First-principles data

nickel oxide (NiO) (P4/nmm); DFT (LDA); cell volume per atom 9.4 Å³/atom [measured: NiO (Fm-3m): volume 9.08 Å³/atom (diffraction)]
Ba2NbTiO6 (P4/mmm), -1% biaxial strain in the (110) plane; DFT (LDA); cell volume per atom 12.7 Å³/atom